First-principles data

At the PBE+D3 level, Na2Ga2GeS6 (Fdd2) shows a lattice constant a of 12.590 Å, a unit-cell parameter b of 22.428 Å and a unit-cell parameter c of 7.180 Å. Experiment gives it a = 12.405, b = 22.73, c = 7.274 Å (293 K, diffraction, on the paper's own axes).

According to vdW-DF2, hexagonal dinickel phosphide has a cell volume per atom of 12.3 Å³ per atom. Experiment gives it a volume of 11.17 Å³/atom (diffraction).

According to vdW-DF2, indium sesquitelluride (Imm2, orthorhombic) has a lattice constant a of 4.597 Å, a unit-cell parameter b of 13.780 Å and a unit-cell parameter c of 6.522 Å.

At the optB88-vdW level, chalcocyanite (cupric sulfate) shows an E_f of -1.14 eV/atom. Experiment gives it a formation enthalpy of -771.1 kJ/mol, or -1.332 eV/atom (powder, 298.15 K, calorimetry).

At the B3LYP level, Co1 Ge3 La1 (I4mm, tetragonal) shows a Debye temperature TD of 338 K.

At the HSE06+D3 level, As1 K3 Se11 Ta2 (Cc, monoclinic) shows a cell volume per atom of 25.9 Å³ per atom. As measured, it has a volume of 27.78 Å³/atom (diffraction).

At the DFT-LDA level, As2 Cd4 I3 (Pa-3, cubic) shows an E_f of -0.30 eV/atom.

According to PBE0, NbAu2 (P6/mmm) has a lattice constant a of 4.661 Å and a unit-cell parameter c of 2.722 Å. Experimentally, it has a = 4.61, c = 2.72 Å (diffraction).